1. CoSb2O3Br2, S atom occupying an O lattice site (site 2 of 2) in a sheet, 1 in every 12 substituted: N12-SX (remark: not the ground state; doubtful) electron affinity χ 3.26 eV
2. Cs2PoCl2Br4 (I4/mmm), (101)-oriented surface, 18.8 Å thick: r2SCAN E_vac − E_VBM 6.58 eV
3. SrSn2Te3 (Pmc21), Ge substituting for Sn (6-fold site), 1 in 8: r2SCAN substitution energy 0.50 eV
4. Ca4Zr3TaN8 (R-3m), P atom occupying a N lattice site (next to 3 Ca and 3 Zr), 1 in every 16 substituted: PBEsol density of states within about 0.4 eV of the Fermi energy 0.137 states/eV per atom
5. Zr2TiSiO8 (Pm): WC direction-averaged hole mass mh (harmonic mean) 1.558 m₀
6. Ag3Cu (R-3m), (11-20) surface, 12.7 Å film: PBEsol density of states within about 0.2 eV of the Fermi energy 0.297 states/eV per atom
7. YNiGa2 (Cmcm): r2SCAN lattice parameter a 4.061 Å, unit-cell parameter b 10.20 Å, lattice parameter c 6.619 Å, ρ_calc 6.951 g/cm3, average distance from each atom to its closest neighbor 2.562 Å, average distance between Ga and its 4 nearest neighbours 2.505 Å [measured: a = 4.131, b = 10.05, c = 6.62 Å (diffraction, on the paper's own axes)]
8. YScAs (P4/nmm), (101)-oriented surface, 7.2 Å thick: HSE06 (remark: doubtful: it includes the strain energy of another functional's geometry) surface formation energy 1.57 J m-2
9. In8PAs3Sb4 (Pm), neutral As on the In site (site 8 of 8), cell size N_atoms = 32: HSE06 theoretical energy of the lowest unoccupied state relative to the highest occupied state 0.113 eV
10. MgZn7Se2Te6 (Cm), In substituting for Zn (site 6 of 7), 1 in 14: r2SCAN substitution energy 1.18 eV
11. Y2Rh3PdIn2 (P3m1), neutral Y on the In site (next to 6 Rh), 32 atoms per supercell, pure elements as reference: r2SCAN E_f -0.33 eV
12. BaNiSn2 (R-3m), (11-20)-oriented surface, 8.7 Å thick: PBEsol (remark: doubtful) density of states within about 0.2 eV of the Fermi energy 0.659 states/eV per atom
13. TaNbCo4Ga2 (P4/mmm): SCAN density of states within about 0.4 eV of the Fermi energy 0.256 states/eV per atom, degree of spin polarisation around EF 70.72 %, largest on-site spin moment 1.167 μ_B, energy relative to the composition-weighted average of TaCo2Ga and NbCo2Ga in their Fm-3m forms -0.473 meV atom⁻¹
14. TiRuCoGe (F-43m), (110)-oriented surface, 8.4 Å thick: WC density of states within about 0.2 eV of the Fermi energy 0.472 states/eV per atom, largest on-site spin moment 0.000 μ_B
15. SbNSe (P21/c): HSE06+D3(BJ) (remark: doubtful) electron band mass 0.61 m₀
16. Hf12Te3S (P1): PBEsol heat of formation -0.47 eV/atom
17. Mg4CuZn, slab cut parallel to the (100) plane, with a thickness of about 13 Å: PBEsol E_vac − EF 3.49 eV
18. Sc2GaSn3 (I41/amd), (001) surface, 7.5 Å film: r2SCAN+D3(BJ) E_vac − EF 4.32 eV
19. Ba2Zn4InGe3 (P-4m2), neutral Zn vacancy (site 1 of 3), 30 atoms per supercell, pure elements as reference: PBEsol E_f 0.98 eV
20. Mn2Fe4PdNi5 (P2/m), neutral Mn-on-Ni antisite (next to 4 Fe, 4 Mn, 2 Ni and 2 Pd), 24-atom cell, from the pure elements: PET-OMat-S (machine-learned potential) E_f 0.60 eV
21. Ag2HgSI2 (Cmc21): PBEsol bulk modulus K 31 GPa
22. MgAlGaO4 (Imma): PBEsol heat of formation -2.66 eV/atom
23. BiSbS2I2 (Pmn21), freestanding sheet, 1 ML: LDA (remark: doubtful: the k-points may have missed a band edge, or a crossing of bands) theoretical minimum direct band gap 1.583 eV
24. BaV2O6 (C2/m), (010) surface, 5.6 Å film: HISS (remark: doubtful: it includes the strain energy of another functional's geometry) surface formation energy 0.18 J m-2
25. Au3Ag2Sn3 (P63/mcm), (11-20)-oriented surface, 8.2 Å thick: HSE06 (remark: doubtful: the cells may differ in a second way, such as a distortion that only some of them made, so their differences needn't come from the stated change) E_vac − EF 4.53 eV
26. NiPt7Al4 (Pm): PBEsol density of states within about 0.4 eV of the Fermi energy 0.428 states/eV per atom, G_VRH 65.70 GPa, isotropic Young's modulus in the Voigt–Reuss–Hill (VRH) scheme 179.5 GPa, largest normal-mode wavenumber at the simulation cell's Brillouin-zone center 348.0 cm^-1, energy relative to the composition-weighted average of Pt2Al and Ni2Al in their Pnma forms -9.764 meV atom⁻¹, Poisson's ratio (Voigt–Reuss–Hill average) 0.366
27. BaPtSi3 (I4mm), (100)-oriented surface, 11.0 Å thick: PBEsol E_vac − EF 3.65 eV
28. hexagonal-diamond germanium (P63/mmc), Fe on a lattice site, 1 in every 48 substituted: PET-OMat-S (machine-learned potential) substitution energy 1.97 eV
29. hafnon (hafnium silicate), (110)-oriented surface, 9.3 Å thick: r2SCAN theoretical minimum direct band gap 5.101 eV
30. ScAlN2 (Pm), Ga atom occupying an Al lattice site (site 3 of 4), 1 in every 8 substituted: HSE06 theoretical maximum bandgap in the neighbourhood of the Fermi energy 4.420 eV, theoretical energy of the lowest unoccupied state relative to the highest occupied state 4.420 eV
31. MgZrN2 (I41/amd), (101)-oriented surface, 16.0 Å thick: HISS E_vac − E_VBM 5.15 eV
32. TiVSn (I4/mmm): HSE06 density of states within about 0.2 eV of the Fermi energy 0.489 states/eV per atom